{"formula": "Cu2MnPt", "sg": "P4/mmm", "case": "at 10 GPa", "xc": "HSE06", "computed band gap [eV]": 0.00}
{"formula": "W2ZrPd4Ge2Si2", "sg": "Immm", "xc": "HSE06", "computed band gap [eV]": 0.00}
{"formula": "C52H46O4", "sg": "P-1", "case": "at 4 GPa", "xc": "rVV10", "computed band gap [eV]": 1.64}
{"formula": "GeSc2Te4", "sg": "Fd-3m", "xc": "mBJ", "computed band gap [eV]": 0.73}
{"formula": "GaNbZr", "sg": "I4/mmm", "case": "+1% uniaxial strain along [110]", "xc": "GGA-PBEsol", "computed band gap [eV]": 0.00}
{"formula": "ordered Ba0.25Ca0.75O", "sg": "Cmmm", "case": "at 1.5 GPa", "xc": "HSE12s", "computed band gap [eV]": 4.55}
{"formula": "ordered YSc1.5Ga0.5N3", "sg": "P4mm", "case": "at 5 GPa", "xc": "GGA-PBEsol", "remark": "doubtful: the gap is so narrow that the bands may be crossed or inverted", "computed band gap [eV]": 0.11}
{"formula": "alpha-O3W", "sg": "P4/ncc", "xc": "vdW-DF3-opt1", "computed band gap [eV]": 1.12, "expt.": "O3W (phase not stated): band gap 2.6 eV (direct)"}
{"formula": "BaSr2FeO5", "sg": "Immm", "case": "no spin", "xc": "GGA-PBEsol", "computed band gap [eV]": 0.00}
{"formula": "InGa3Al2N6", "sg": "C222", "case": "-3% biaxial strain in the (001) plane, other dimensions held", "xc": "GW (G0W0 from PBEsol)", "computed band gap [eV]": 3.35}
{"formula": "ordered Sn0.4Ge0.6Se", "sg": "Immm", "case": "+3% biaxial strain in the (001) plane", "xc": "HSE06", "computed band gap [eV]": 0.00, "expt.": "Sn0.4Ge0.6Se (Pnma): band gap 1.05 eV (nanostructure, diffuse reflectance)"}
{"formula": "HfSe4Sn", "sg": "P-42c", "xc": "GGA-PBEsol", "computed band gap [eV]": 0.00}